DFT results

When BaAgInGa2 in Imm2, orthorhombic is calculated with vdW-DF-cx, the V/N is 24.5 A^3/atom.
In the lab, unstrained PbO2 (P42/mnm) shows a volume of 13.88 Å³/atom (diffraction). We ran GGA-PBEsol on PbO2 in I4/m, tetragonal (-1.5% axial strain in the [110] direction) and found that its V/N is 17.7 A^3/atom.
When normal spinel MgGa2O4 is calculated with PET-OMat-S (machine-learned potential), the V/N is 10.8 A^3/atom.
When TaSb2 in I4/mmm, tetragonal is calculated with GGA-PBEsol, the V/N is 20.9 A^3/atom.
When Ba2MgS3 in Immm is calculated with r²SCAN, the V/N is 27.8 A^3/atom.
We ran SCAN+rVV10 on Sc4N3 in Pm-3m, cubic and found that its V/N is 13.0 A^3/atom.
Measurements on PtS2 (P-3m1) find a volume of 18.26 Å³/atom (diffraction). When 1T-PtS2 is calculated with r2SCAN+D3(BJ), the V/N is 18.5 A^3/atom.
When Rb2PBr5 in I4mm, tetragonal is calculated with PET-OMat-S (machine-learned potential), the V/N is 38.2 A^3/atom.
We ran r2SCAN+SOC on Ta2V2CN in Imm2, orthorhombic and found that its V/N is 12.5 A^3/atom.
We ran GGA-PBEsol on MgZr2Cu in P4mm, tetragonal and found that its V/N is 19.3 A^3/atom.
We ran MACE-MPA-0 (machine-learned potential) on CoNi5 in P4/mmm (+1.6% uniaxial strain along [110]) and found that its V/N is 11.0 A^3/atom.
We ran r2SCAN+SOC on TaPdGe2 in P4/nmm and found that its V/N is 16.0 A^3/atom.
We ran LDA on WMoRu2 in I4/mmm, tetragonal and found that its V/N is 14.1 A^3/atom.
We ran GGA-PBEsol on Sr2Ru4Ge2AsP in Amm2, orthorhombic (+1% biaxial strain parallel to (100)) and found that its V/N is 18.5 A^3/atom.
We ran r2SCAN+SOC on Zr2PdAu3 in P4mm, tetragonal and found that its V/N is 18.2 A^3/atom.
We ran GGA-PBEsol on V5Ni in Cmmm (at 3 GPa) and found that its V/N is 12.3 A^3/atom.
When unstrained Ca2SiO4 (P21/c) is measured, the volume is 12.32 Å³/atom (diffraction). We ran r²SCAN on K2NiF4-type Ca2SiO4 (+0.8% axial strain in the [110] direction) and found that its V/N is 10.6 A^3/atom.
We ran optB88-vdW on Ba2ScSbO6 in Fm-3m, cubic and found that its V/N is 14.4 A^3/atom.
When RbSnInBr4Cl2 in C2, monoclinic is calculated with PET-OMat-S (machine-learned potential), the V/N is 39.0 A^3/atom.
When Ba5Nb4O15 (P-3m1) is measured, the volume is 14.28 Å³/atom (298 K, diffraction). We ran PET-MAD-S 1.6+D3(BJ) (machine-learned potential) on hexagonal perovskite Ba5Nb4O15 and found that its V/N is 14.3 A^3/atom.
We ran GGA-PBEsol on Sc2ZrN3 in P-3m1 and found that its V/N is 11.3 A^3/atom.
When SrRu2O6 in P-31m, trigonal is calculated with LDA, the V/N is 12.9 A^3/atom.
When In3P2Sb in P-4m2, tetragonal is calculated with r²SCAN, the V/N is 28.7 A^3/atom.
In the lab, unstrained CaAuSb (P63/mmc) shows a volume of 23.85 Å³/atom (diffraction). When CaAuSb in P6_3mc, hexagonal (+1.2% axial strain in the [1-100] direction) is calculated with GGA-PBEsol, the V/N is 23.8 A^3/atom.